First-principles data

HfCoNiSi2 (No. 119) by PBEsol -> formation energy -0.81 eV atom⁻¹
CaMg2Sb2 (No. 164) by MACE-MPA-0 (machine-learned potential) -> formation energy -0.72 eV atom⁻¹
FeCoPt (No. 156) by LDA (remark: doubtful: it includes the strain energy of another functional's geometry) -> formation energy 0.05 eV atom⁻¹
PbSnSSe (No. 160) by PBEsol -> formation energy -0.50 eV atom⁻¹
V2WTiO8 (No. 6) by PBE -> formation energy -2.44 eV atom⁻¹
La2ScInO6 (No. 123) by MACE-MPA-0 (machine-learned potential) -> formation energy -2.93 eV atom⁻¹
InGaSb2 (P3m1) by PBEsol -> formation energy -0.07 eV atom⁻¹
Hf3ZrSe8 (No. 121) by LDA (remark: doubtful: it includes the strain energy of another functional's geometry) -> formation energy -1.07 eV atom⁻¹
HgCdSeTe (No. 160) by RPBE -> formation energy -0.42 eV atom⁻¹
stannite-type copper zinc tin sulphide by PET-OMAD-S (machine-learned potential) -> formation energy -0.49 eV atom⁻¹; vs lab value: Cu2ZnSnS4 (I-4): formation enthalpy -467.6 kJ/mol
ScAlO3 (scandium orthoaluminate) (No. 221) by PW91 -> formation energy -2.96 eV atom⁻¹
ZrTaV2Si4 (No. 47) by RPBE (remark: doubtful: it includes the strain energy of another functional's geometry) -> formation energy -0.26 eV atom⁻¹
SnSiC2 (P3m1) by PBEsol -> formation energy 0.41 eV atom⁻¹
ErNi2B2 (No. 15) by PBE -> formation energy -0.57 eV atom⁻¹
InAl5P3As3 (Cm) by PBE -> formation energy -0.49 eV atom⁻¹
ZrTa2C3 (No. 11) by r²SCAN -> formation energy -0.88 eV atom⁻¹